Calculated properties

- RbCrS2O8 (space group P-3), in the KCrS2O8 lattice: DD-r2SCANH magnetic moment per atom 0.2 Bohr magnetons per atom; vs experiment: unstrained RbCrS2O8 (P-3): saturation moment per atom = 0.25 μB (powder, 1.8 K, magnetisation against field)
- ordered Nb0.5Ta1.5C (space group C2/m), biaxially strained by -1.5% in the (001) plane: PBEsol D(E) averaged from about 0.4 eV below to about 0.4 eV above EF 0.332 states/eV per atom, strain energy Es 10.41 meV atom⁻¹, average in-plane stress (tensile positive) -8.004 GPa
- In2GeS5 (space group P1): AM05 theoretical bandgap energy 1.7 eV
- CaRuO4 (space group I41/amd), -1% biaxial strain in the (001) plane: r2SCAN hole effective mass (harmonic mean over directions) 3.181 m_e, max. atomic spin moment ms 1.071 μ_B, strain energy Es 1.660 meV atom⁻¹, average in-plane stress (tensile positive) -1.519 GPa
- Pt2Ni3Ge4 (space group P3m1): r2SCAN elastic stiffness coefficient c33 254.4 GPa, elastic stiffness coefficient c44 51.99 GPa, ν (Hill average) 0.360, longitudinal sound speed in the polycrystalline material 4.619 km s⁻¹, transverse sound velocity vt of the polycrystalline aggregate 2.161 km s⁻¹, Debye temperature from elastic constants 295.7 K
- moganite (silicon dioxide), under uniaxial strain of +3% in the [100] direction: GLLB-SC (remark: doubtful) hole effective mass (harmonic mean over directions) 3.905 m_e
- Cd3Hg2Te5 (space group Imm2): BEEF-vdW VRH shear modulus G 11.70 GPa, aggregate Young's modulus Y (VRH) 31.19 GPa, ν (Hill average) 0.333, longitudinal sound speed in the polycrystalline material 2.774 km s⁻¹, transverse sound velocity vt of the polycrystalline aggregate 1.389 km s⁻¹, Debye temperature from elastic constants 138.4 K
- Li2MnGeSe4 (space group I-42m): r2SCAN me* 0.88 m_e
- ZrNbNi2Ge2 (space group Pmn21): PBEsol D(E) averaged from about 0.4 eV below to about 0.4 eV above EF 0.558 states/eV per atom
- Ga3Al3P2Sb4 (space group Cm): HSE06 (remark: doubtful: it includes the strain energy of another functional's geometry) E_form -0.3 eV/atom
- D019 Fe3Ga, 120° spin configuration: r2SCAN D(E) averaged from about 0.2 eV below to about 0.2 eV above EF 0.734 states/eV per atom, max. atomic spin moment ms 2.499 μ_B; vs experiment: Fe3Ga (Fm-3m): ordered moment = 2.18 μB (for Fe, 298 K, site D)
- tetragonal AIS, biaxially strained by +1.5% in the (001) plane: HSE06 mean atomic volume 25 Å³/atom; vs experiment: unstrained AgInS2 (I-42d): volume = 24.16 Å³/atom (diffraction)
- CrB-type molybdenum monoboride, [010] axis strained by +1.6%, remaining dimensions unchanged: AM05 (remark: doubtful: the k-mesh, or the interpolation on it, may be too coarse) D(E) averaged from about 0.2 eV below to about 0.2 eV above EF 0.481 states/eV per atom, average electron speed at the Fermi level 5.558 10⁵ m/s
- TlYbF3 (space group Pm-3m): HSE06 (remark: 4f levels left out) theoretical bandgap energy 5.6 eV
- C8H10N2 (space group P21/c), at 2 GPa: optB88-vdW (remark: doubtful) me* 1.76 m_e
- La3Cu2Sn4 (space group C2/m), (100) plane strained biaxially by +2%, remaining dimensions unchanged: LDA D(E) averaged from about 0.2 eV below to about 0.2 eV above EF 0.432 states/eV per atom